Task: estimate the r2SCAN+rVV10 result for IO$_2$Pb$_2$Tl [P2$_1$/m].
Answer: K$_0$ 25 GPa

Task: estimate the r2SCAN+U result for CsFeO2 [Cmce].
Answer: formation energy -1.76 eV atom⁻¹

Task: estimate the r2SCAN+U result for NbO$_5$Ti$_2$ [C2/m].
Answer: volumetric mass density 4.75 g/cm³ and E$_{compound}$ − E$_{competing}$ phases 78 meV/atom

Task: estimate the r2SCAN result for Cu2Zr2O5 [P-1].
Answer: volume per atom 12.5 A^3/atom

Q: What does the RPA on the volume (on r2SCAN's orbitals) give for Sn7GeO16 [Immm]?
A: The volume in the random-phase approximation is 11.63 A^3/atom.

Q: What does r2SCAN+rVV10 give for S$_6$Sb$_2$Si [Pnn2]?
A: The volumetric mass density is 3.14 g/cm³, the E$_{compound}$ − E$_{competing}$ phases is 41 meV/atom and the crystal binding energy relative to isolated atoms is 3.59 eV atom⁻¹.

Q: What does r2SCAN+rVV10 give for SnMo2O5 [P21/c]?
A: The volume per atom is 13.0 A^3/atom.

In experiments on PtSc (Pm-3m), the formation enthalpy is -209.6 kJ/mol.
Task: estimate the r2SCAN result for B2 PtSc.
Answer: formation energy -1.31 eV atom⁻¹

Q: What does r2SCAN+rVV10 give for kesterite-type Cu$_2$MgS$_4$Sn?
A: The net spin moment is 0.00 μ_B/atom.

Q: What does r2SCAN give for InN$_6$W$_2$Y [P2$_1$/m]?
A: The formation energy is -0.73 eV atom⁻¹.

Q: What does r2SCAN give for Cu$_3$Ru$_3$Ti$_4$ [R$\bar{3}$m]?
A: The volumetric mass density is 7.83 g/cm³, the E$_{compound}$ − E$_{competing}$ phases is 217 meV/atom, the crystal binding energy relative to isolated atoms is 5.26 eV atom⁻¹ and the total DOS at the Fermi energy is 0.60 per eV per atom.

Q: What does r2SCAN give for La2AlWN5 [P21/c]?
A: The formation energy is -1.33 eV atom⁻¹.

Q: What does r2SCAN+U give for B$_2$CoCuO$_5$ [P2$_1$/c]?
A: The volume per atom is 9.9 A^3/atom.

Task: estimate the r2SCAN result for AlO$_5$SbSr$_2$ [Pca2$_1$].
Answer: volume per atom 16.0 A^3/atom

Q: What does r2SCAN+rVV10 give for NbRuSe$_4$ [P2/m] (remark: the magnetic order is undecided)?
A: The maximum local magnetic moment is 0.29 μ_B, the saturation magnetic polarisation J$_s$ is 0.00 T, the magnitude of the spin polarisation P at the Fermi energy is 0.00 % and the energy of the lowest non-ferromagnetic order relative to the ferromagnetic state is -3.9 meV per magnetic atom.

Q: What does r2SCAN give for Co$_4$Ge$_4$La$_3$ [I4/mmm]?
A: The theoretical band gap is 0.00 eV.

Task: estimate the r2SCAN result for YMo5 [P6/mmm].
Answer: net spin moment 0.00 μ_B/atom

Task: estimate the HSE06 result for Se$_4$SnY$_2$ [R$\bar{3}$m].
Answer: theoretical smallest direct band-gap energy E$_g$,dir 1.54 eV and theoretical band gap with SOC 1.48 eV

Task: estimate the r2SCAN+U result for CaNiIn2O5 [Cmcm].
Answer: maximum local magnetic moment 1.69 μ_B, saturation magnetic polarisation J$_s$ 0.00 T and energy of the lowest non-ferromagnetic order relative to the ferromagnetic state -1 meV per magnetic atom

Q: What does r2SCAN give for GeHf$_2$O$_6$ [P$\bar{1}$]?
A: The volumetric mass density is 9.11 g/cm³, the E$_{compound}$ − E$_{competing}$ phases is 20 meV/atom and the crystal binding energy relative to isolated atoms is 6.87 eV atom⁻¹.

Task: estimate the r2SCAN+rVV10 result for OTeZr [P4/nmm].
Answer: K$_0$ 56 GPa

Q: What does r2SCAN give for Fe$_3$GaGe$_2$Ti$_3$ [P$\bar{6}$2m]?
A: The K$_0$ is 139 GPa.

Task: estimate the r2SCAN result for C$_2$GeHf$_3$ [R$\bar{3}$m].
Answer: volumetric mass density 11.87 g/cm³, E$_{compound}$ − E$_{competing}$ phases 13 meV/atom, crystal binding energy relative to isolated atoms 7.34 eV atom⁻¹ and total DOS at the Fermi energy 0.28 per eV per atom

Q: What does r2SCAN give for CaMo2Al20 [Fd-3m]?
A: The modulus of rigidity is 56.1 GPa and the E is 142 GPa.

Task: estimate the r2SCAN result for Ba5CAs2 [C2/m].
Answer: volumetric mass density 3.68 g/cm³, E$_{compound}$ − E$_{competing}$ phases 31 meV/atom, crystal binding energy relative to isolated atoms 3.79 eV atom⁻¹ and total DOS at the Fermi energy 0.42 per eV per atom

Task: estimate the r2SCAN result for Nb3Cr2In [P63/mmc].
Answer: volumetric mass density 7.96 g/cm³, E$_{compound}$ − E$_{competing}$ phases 171 meV/atom, crystal binding energy relative to isolated atoms 4.66 eV atom⁻¹ and total DOS at the Fermi energy 0.40 per eV per atom

Task: estimate the r2SCAN result for As$_4$LaNaRu$_4$ [Cmmm].
Answer: K$_0$ 85 GPa

Q: What does r2SCAN give for AlMn$_2$Si$_3$Sn$_3$ [I4mm]?
A: The net spin moment is 0.00 μ_B/atom.

Task: estimate the r2SCAN+rVV10 result for Ag$_3$NbS$_5$Zr [P1].
Answer: volumetric mass density 5.56 g/cm³, E$_{compound}$ − E$_{competing}$ phases 27 meV/atom, crystal binding energy relative to isolated atoms 4.69 eV atom⁻¹ and total DOS at the Fermi energy 0.10 per eV per atom

Q: What does r2SCAN+U give for Cu$_2$MnO$_6$Ti [P1] (remark: the magnetic order is undecided)?
A: The net spin moment is 0.10 μ_B/atom.

Q: What does r2SCAN+rVV10 give for Fe$_2$HfSe$_4$ [R$\bar{3}$m]?
A: The formation energy is -0.86 eV atom⁻¹.

Q: What does r2SCAN give for BiO$_4$Tl [Pmc2$_1$]?
A: The modulus of rigidity is 27 GPa and the E is 66 GPa.